K2Ga2O(BO3)2 (P321): calculated and measured properties

Volume: experiment: 14.15 Å³/atom (diffraction) | calculated: HSE06 hybrid DFT 14.44 Å³/atom; r2SCAN meta-GGA 14.22 Å³/atom; r²SCAN+rVV10 13.99 Å³/atom